Crystal; Symmetry; System; Method; Result; measured
ordered InGa0.5Al0.5O3; #187; ε_biax = +1% in the (0001) plane; DFT (PBEsol); V/N 11.4 Å³ per atom; -
ordered Ga0.5Al0.5N; #123; uniaxial strain ∥ [001]: -1%; DFT-LDA; calculated min. direct gap 2.346 eV; -
orthorhombic ZnGeN2; #33; -; DFT (PBE); V/N 11.7 Å³ per atom; volume = 11.40 Å³/atom (diffraction)
WVSSe3; #156; -; rev-vdW-DF2; "calculated density 7.122 g/cm^3; average nearest-neighbor distance ⟨d_NN⟩ 2.473 Å; cell length a 3.274 Å; unit cell dimension c 12.65 Å; mean distance between the vanadium site and the 6 closest atoms 2.431 Å"; -